Simulation summary

1. B2 TiRu [Pm-3m, #221], at 1.5 GPa: LDA (remark: without LO-TO splitting) highest zone-center phonon frequency 236 cm-1
2. tetragonal Pt2Si, +2.4% biaxial strain in the (110) plane: PBEsol (remark: without LO-TO splitting) highest zone-center phonon frequency 326 cm-1
3. LuNbO4 [P2/c], on the lattice of InNbO4: PBEsol (remark: without LO-TO splitting) highest zone-center phonon frequency 811 cm-1
4. rutile MgF2 [P42/mnm, #136], -2% biaxial strain in the (001) plane: PBE (remark: without LO-TO splitting) highest zone-center phonon frequency 520 cm-1; vs lab value: unstrained MgF2 (P42/mnm): highest zone-centre phonon 515 cm⁻¹ (polarized Raman scattering at room temperature)
5. antifluorite Rb2S [Fm-3m, #225], at 1 GPa: PBE+D3(BJ) (remark: without LO-TO splitting) highest zone-center phonon frequency 163 cm-1
6. cubic Laves phase SrRh2: PET-MAD-S 1.6 (machine-learned potential) (remark: without LO-TO splitting) highest zone-center phonon frequency 210 cm-1
7. rhombohedral LuGa2AlS6 [R3, #146]: SevenNet-l3i5+D3(BJ) (machine-learned potential) (remark: without LO-TO splitting) highest zone-center phonon frequency 376 cm-1
8. tetragonal Pb2ZrTiO6 [P4/mmm, #123]: r2SCAN (remark: without LO-TO splitting) highest zone-center phonon frequency 744 cm-1
9. cinnabar (HgS) [P3221], -1.5% biaxial strain in the (10-10) plane: PBE+D3(BJ) (remark: without LO-TO splitting) highest zone-center phonon frequency 321 cm-1; vs lab value: unstrained HgS (P3121): highest zone-centre phonon 342 cm⁻¹ (Raman and infrared spectroscopy)
10. cubic PbGe [F-43m, #216]: PBEsol (remark: without LO-TO splitting) highest zone-center phonon frequency 179 cm-1
11. cubic WNi2Al [Fm-3m, #225]: r2SCAN (remark: without LO-TO splitting) highest zone-center phonon frequency 313 cm-1
12. Co3RhAl4 [Im-3m]: PET-OMat-S (machine-learned potential) (remark: without LO-TO splitting) highest zone-center phonon frequency 392 cm-1